Calculated properties

formula & symmetry & system & method & remark & result & expt. \\
\hline
rhombohedral AuZn3SbO6 & #167 & - & PW91 & doubtful: the gap is so narrow that the bands may be crossed or inverted & calculated lowest direct band-gap energy E_dir 0.113 eV & - \\
orthorhombic CuGeO2 & #36 & -2% isotropic strain within the (001) plane & PBE+D3 & - & N(E) within ~0.2 eV of EF 0.322 states/eV per atom & - \\
hexagonal La4As2O3 & #187 & - & DFT-PBE & - & calculated Eg 0.00 eV & - \\
orthorhombic ordered Cd0.5Mg0.25Zn0.25Te & #17 & - & PBE0@PBE & - & calculated lowest direct band-gap energy E_dir 2.739 eV & - \\
trigonal Ta2WC3 & #164 & - & PET-OMat-S (machine-learned potential) & - & bulk modulus B0 340 GPa & - \\
hexagonal NbZrN2 & #187 & - & r²SCAN+SOC & - & ΔEf -1.57 eV atom⁻¹ & - \\
rock salt LiF & - & - & DFT (LDA) & - & mean atomic volume 7.7 Å³/atom & volume = 8.17 Å³/atom (diffraction) \\
tetragonal AlGa2P3 & #119 & +2% isotropic strain within the (001) plane & DFT-PBEsol & - & out-of-plane strain ε⊥ for the (001) orientation -1.918 % & - \\
trigonal Ti2NbN3 & #164 & -1.5% isotropic strain within the (0001) plane & PET-OMat-S (machine-learned potential) & - & mean atomic volume 9.9 Å³/atom & - \\
hexagonal Cs3ClBr2 & #187 & - & PBEsol+D3(BJ) & - & effective mass of electrons 0.38 m0 & - \\
monoclinic ordered In0.25Ga0.25Al0.5As0.5Sb0.5 & #6 & - & DFT-r2SCAN & - & calculated Eg 0.00 eV & - \\
rhombohedral MgHgCu3S5 & #160 & - & PET-OMat-S (machine-learned potential) & - & GH 14.92 GPa; E_Hill 41.68 GPa; Poisson's ratio (Hill) 0.396; longitudinal acoustic velocity (polycrystalline average) 4.288 km s⁻¹; vt (polycrystal) 1.777 km s⁻¹; Debye temperature ΘD from the average sound velocity 219.7 K & - \\
GeSi3 & P2/m & -1.6% biaxial strain in the (100) plane & GFN1-xTB (tight binding) & - & mean atomic volume 22.1 Å³/atom & - \\
InGaO3 & I4/mcm & at 6 GPa & DFT-PBE & - & calculated Eg 0.55 eV & InGaO3 (β-Ga2O3 type, C2/m) at ambient pressure: band gap = 3.3 eV (approximate) \\
spinel Co3S4 & - & - & DFT-PBEsol & - & N(E) within ~0.4 eV of EF 0.653 states/eV per atom & - \\
tetragonal ordered BaZr0.5Ti0.5O3 & #123 & applied [100]–[001] shear of +2.4% & rigid-ion Morse (force field) & - & strain energy 2.530 meV per atom; shear component of the stress tensor 2.441 GPa & - \\